Calculated properties

r²SCAN+rVV10 predicts that tetragonal InS6Sc3 [#141] has a mean atomic volume of 22.7 Å3/atom.

r²SCAN predicts that MgNb18Ga11 [C2] has a mean atomic volume of 16.9 Å3/atom.

When Bi2Al4O9 (Pbam) is measured, the volume is 11.87 Å³/atom (diffraction). r²SCAN predicts that Bi2Al4O9 [Pbam] has a mean atomic volume of 11.9 Å3/atom.

optB86b-vdW gives orthorhombic Ca8N2Sn [#71] a mean atomic volume of 27.4 Å3/atom.

r²SCAN+rVV10 predicts that monoclinic C6F12Te2 [#14] has a mean atomic volume of 13.7 Å3/atom.

r²SCANh predicts that rhombohedral N3ScW [#161] has a mean atomic volume of 11.5 Å3/atom.

r²SCANh predicts that Be8Ge8As3P12N [C2] has a mean atomic volume of 17.1 Å3/atom.

r²SCAN+rVV10 gives monoclinic O7RuSb3 [#5] a mean atomic volume of 13.3 Å3/atom.

r²SCAN+rVV10 gives monoclinic CaO4Sb2 [#12] a mean atomic volume of 16.4 Å3/atom.

rev-vdW-DF2 gives orthorhombic BrScSe [#59] a mean atomic volume of 26.6 Å3/atom.

r²SCAN+rVV10 gives K4SnSe4 [Pnma] a mean atomic volume of 34.0 Å3/atom.

r²SCAN+rVV10 predicts that tetragonal CoGa3GeHo [#107] has a mean atomic volume of 16.8 Å3/atom.

r²SCAN+rVV10 gives tetragonal Au2Ca2Hg [#127] a mean atomic volume of 23.8 Å3/atom.

r²SCAN gives cubic GaSi64 [#215] a mean atomic volume of 20.0 Å3/atom.

r²SCAN+rVV10 predicts that Hg2TeSe [R3m] has a mean atomic volume of 31.8 Å3/atom.

r²SCAN gives tetragonal OW16 [#115] (nonmagnetic calculation) a mean atomic volume of 15.5 Å3/atom.